Simulation summary

According to r2SCAN+rVV10, K4ZnBi2 (R-3m) has a calculated energy band gap of 0.8 eV.
According to evGW0, AuInTe2 (Ibam) has a calculated energy band gap of 1.6 eV.
According to DFT (r2SCAN), Cs2Mo3O10 (C2/c) has a calculated energy band gap of 3.8 eV.
According to DFT (r2SCAN), PdPt4 (Immm) has a calculated energy band gap of 0.0 eV.
At the hybrid DFT (HSE06) level, CdSb2O6 (P-31m) shows a calculated energy band gap of 3.5 eV. Experiment gives it an optical gap of 3.48 eV (at an unstated temperature, from a diffuse-reflectance Tauc plot, on a powder).
According to hybrid DFT (HSE06), half-Heusler YNiSb has a calculated energy band gap of 0.4 eV.
According to hybrid DFT (HSE06), CuCdAlTe3 (C2221) has a calculated energy band gap of 1.9 eV.
According to DFT (r2SCAN), ScHf3N (Pmn21) has a calculated energy band gap of 0.0 eV.